Simulation summary

We ran HSE06@PBE on cubic cesium cadmium chloride (+4.5% biaxial strain parallel to (001), zero out-of-plane strain) and found that its computed lowest direct bandgap is 3.221 eV. Measurements on unstrained CsCdCl3 (P63/mmc) find an optical gap of 4.75 eV (optical absorption).
We ran rVV10 on CuAlCOCl₄ (space group P1̄) (uniaxial strain ε = +0.5% along [100]) and found that its computed lowest direct bandgap is 3.549 eV.
When hexagonal gallium(III) sulfide (+2% biaxial strain parallel to (112̄0), zero out-of-plane strain) is calculated with r2SCAN meta-GGA, the computed lowest direct bandgap is 2.167 eV. When unstrained Ga2S3 (Cc) is measured, the band gap is 2.8 eV.
When AuInSe₂ (space group C2) is calculated with evGW0@PBEsol, the computed lowest direct bandgap is 1.615 eV.
We ran DFT (PBEsol) on InAsS₄ (space group I4̄) (in the unit cell of InPS₄) and found that its computed lowest direct bandgap is 1.979 eV.
We ran M06-SX on Rb₂HgGeSe₄ (space group I4̄2m) (-1.5% biaxial strain parallel to (100), zero out-of-plane strain) and found that its computed lowest direct bandgap is 2.968 eV.
When powellite (calcium molybdate) (biaxial ε∥ = +1%, (001) plane) is calculated with DFT-LDA, the computed lowest direct bandgap is 3.145 eV. As measured, unstrained CaMoO4 (I41/a) has a band gap of 3.87 eV (powder, optical band gap).
We ran vdW-DF3-opt2 on BSe (boron monoselenide) (space group Fmm2) and found that its computed lowest direct bandgap is 2.986 eV.
We ran HISS+SOC on Pb5CdS5Se (space group P3m1) (-1% uniaxial strain along [0001]) and found that its computed lowest direct bandgap is 0.636 eV.
We ran HSE06+D3 on Ca₂Al₂Se₅ (space group P3̄m1) (biaxial ε∥ = +1%, (0001) plane) and found that its computed lowest direct bandgap is 1.629 eV, its energy relative to the unstrained structure is 1.579 meV atom⁻¹ and its average in-plane normal stress (+ tensile, − compressive) is 0.968 GPa.
When PbAg₂S₂ (space group P3̄m1) is calculated with DFT-LDA (remark: doubtful: the gap is so narrow that the bands may be crossed or inverted), the computed lowest direct bandgap is 0.197 eV.
We ran DFT (PBEsol) on B8 magnesium oxide and found that its computed lowest direct bandgap is 4.272 eV. In experiments on MgO (rocksalt, Fm-3m), the band gap is 7.77 eV (300 K).